Computed values

| Compound | Space group | Case | measured | Theory | V/N [Å^3/atom] |
|---|---|---|---|---|---|
| monoclinic Co₄HfZrSi₄ | C2/m, #12 | +0.75% [001] uniaxial strain | - | DFT (PBE) | 13.6 |
| orthorhombic Hg₂MgSeTe₂ | Imm2, #44 | - | - | DFT (PBEsol) | 31.9 |
| cubic AlAs | Pa-3, #205 | - | AlAs (F-43m): volume 22.67 Å³/atom (diffraction) | DFT (PBEsol) | 21.0 |
| tetragonal AgScP₂O₇ | I-4m2, #119 | P = 2.5 GPa | - | DFT (PBEsol) | 10.2 |